Ba2Zn3Ga (space group Pmm2) by PBEsol => volume 27.1 Å³/atom
trigonal Cs1 I3 K2 (space group P-3m1) by N12 => elastic constant C13 7.40 GPa, elastic constant C33 14.44 GPa, elastic constant C44 7.52 GPa, Poisson's ratio (Hill average) 0.274, longitudinal speed of sound in a polycrystal 2.220 km/s, transverse speed of sound in a polycrystal 1.239 km/s
triclinic zinc orthovanadate (Zn3V2O8) (space group P-1) by HSE06 => calculated band gap 4.26 eV; vs lab value: Zn3V2O8 (Cmce): band gap = 2.96 eV (powder, UV-vis absorption edge with integrating sphere)
rhombohedral Ca1 Ra1 Se2 (space group R-3m), constrained to the RaPbSe2 lattice by PBEsol => calculated smallest direct gap 2.274 eV
tetragonal Al1 Cu4 Zn3 (space group I4/mmm) by LDA => calculated band gap 0.00 eV
Heusler TiCu2Al, -3% [110] uniaxial strain by PBEsol => density of states within about 0.2 eV of the Fermi level 0.414 states/eV per atom, mean Fermi velocity 4.927 10⁵ m/s, energy relative to the unstrained cell 5.505 meV/atom, uniaxial stress, positive in tension -4.814 GPa
cubic copper(I) tetracyanoborate (CuBC4N4) (space group P-43m) by HSEsol => calculated smallest direct gap 5.029 eV
tetragonal Ir1 Mn1 Rh1 W1 (space group I-4m2) by PBEsol (remark: not the ground state; without LO-TO splitting) => top optical phonon 234 cm-1
orthorhombic Cu1 Ti1 (space group Pmma) by r2SCAN (remark: doubtful: it relaxed to a cell whose proportions differ from the given one's by over 8%) => volume 14.3 Å³/atom; vs lab value: Cu1 Ti1 (P4/mmm): volume = 14.08 Å³/atom (diffraction)
L12 AgCu3 (space group Pm-3m) by HSEsol => calculated band gap 0.00 eV
hexagonal Cd2 Mn1 S3 (space group P6_3mc), biaxial ε∥ = +1%, (11-20) plane by PBEsol (remark: not the ground state) => volume 23.7 Å³/atom
trigonal Al4 Ga3 In1 N8 (space group P3m1) by PET-MAD-S 1.6 (machine-learned potential) => mean lattice thermal conductivity at 300 K 95.72 W/(m K), lattice thermal conductivity across the c axis at 300 K 122.3 W/(m K), lattice thermal conductivity along the c axis at 300 K 42.66 W/(m K), mean lattice thermal conductivity at 300 K with a single isotope of each element 99.96 W/(m K)
orthorhombic Ag1 In1 Ni1 Pd1 (space group Pmmm) by PBEsol (remark: without LO-TO splitting) => top optical phonon 211 cm-1
rhombohedral F9 Lu1 Sc2 (space group R-3) by r2SCAN => density 4.779 g/cm³, mean distance to the nearest neighbour 2.081 Å, lattice constant a 6.522 Å, lattice constant c 12.33 Å, mean distance from Lu to its 8 nearest neighbours 2.227 Å, mean distance from Sc to its 8 nearest neighbours 2.159 Å
orthorhombic K2 Pd1 S2 (space group Immm) by PBEsol => lowest optical phonon at the zone centre (negative if imaginary) 88.44 cm⁻¹
In4AlAs4Sb (space group R3m), +0.75% shear strain between [1-100] and [11-20] by r2SCAN => lowest optical phonon at the zone centre (negative if imaginary) 32.23 cm⁻¹
hexagonal Ag2 Au3 In1 (space group P-6m2) by PET-OMat-S (machine-learned potential) => shear modulus (Hill average) 17.97 GPa, Young's modulus (Hill average) 50.60 GPa, elastic constant C11 101.4 GPa, elastic constant C12 81.93 GPa, elastic constant C13 80.92 GPa, elastic constant C33 139.8 GPa
AlB2PAs2 (space group Imm2), +2.4% uniaxial strain along [010] by PET-OMat-S (machine-learned potential) => energy relative to the unstrained cell 5.643 meV/atom, uniaxial stress, positive in tension 4.658 GPa
orthorhombic ordered Mg0.25Cd0.75Te (space group Pmm2) by HSE06 => calculated band gap 1.89 eV
K2YScTe4 (space group P2/m) by PBEsol (remark: doubtful) => mean electronic relative permittivity 7.660, long-wavelength refractive index (mean over directions) 2.768
orthorhombic C4 Ti1 V3 (space group Pmm2) by GFN1-xTB (tight binding) (remark: without LO-TO splitting) => top optical phonon 609 cm-1
triclinic Bi2 In2 O3 S3 (space group P1) by GW (G₀W₀@r²SCAN) => calculated band gap 2.13 eV
trigonal Re1 S3 Te1 W1 (space group P3m1), [0001]–[1-100] shear strain: +3.38% by optB88-vdW => density of states within about 0.2 eV of the Fermi level 0.404 states/eV per atom, energy relative to the unstrained cell 0.775 meV/atom, shear stress 0.353 GPa
monoclinic Ag1 Br3 Pb1 (space group Pm) by MACE-MPA-0 (machine-learned potential) => bulk modulus 16 GPa
LaScCu2O2Te2 (space group P4mm) by r2SCAN => mean electron mass 0.87 m_e
tetragonal Be1 S2 Zn1 (space group I-42d) by PET-MAD-S 1.6 (machine-learned potential) => shear modulus (Hill average) 48.28 GPa, Young's modulus (Hill average) 121.3 GPa, elastic constant C11 126.6 GPa, elastic constant C12 62.70 GPa, elastic constant C13 61.63 GPa, elastic constant C33 120.2 GPa
BaMgO2 (space group P4/nmm) by LDA => mean electron mass 0.47 m_e
orthorhombic Mg1 Sc2 (space group Cmcm) by r2SCAN => density 2.649 g/cm³, mean distance to the nearest neighbour 3.142 Å, lattice constant a 3.432 Å, lattice constant b 16.26 Å, lattice constant c 5.133 Å, mean distance from the Mg site to its 12 nearest neighbours 3.227 Å
tetragonal Cu2 Hf3 (space group I4/mmm), at p = 4 GPa by HSE06 => volume 17.6 Å³/atom
tetragonal Bi4 Cd1 Ge2 Mg1 (space group I-4) by PET-OMat-S (machine-learned potential) => shear modulus (Hill average) 10.80 GPa, Young's modulus (Hill average) 29.24 GPa, elastic constant C11 42.17 GPa, elastic constant C12 31.10 GPa, elastic constant C13 27.76 GPa, elastic constant C33 42.69 GPa
Hf2S (space group P63/mmc), +0.75% biaxial strain in the (0001) plane by PBEsol (remark: without LO-TO splitting) => top optical phonon 324 cm-1
tetragonal Cd1 Mg1 O4 Zn2 (space group P-42m) by PBEsol => energy of formation -1.62 eV/atom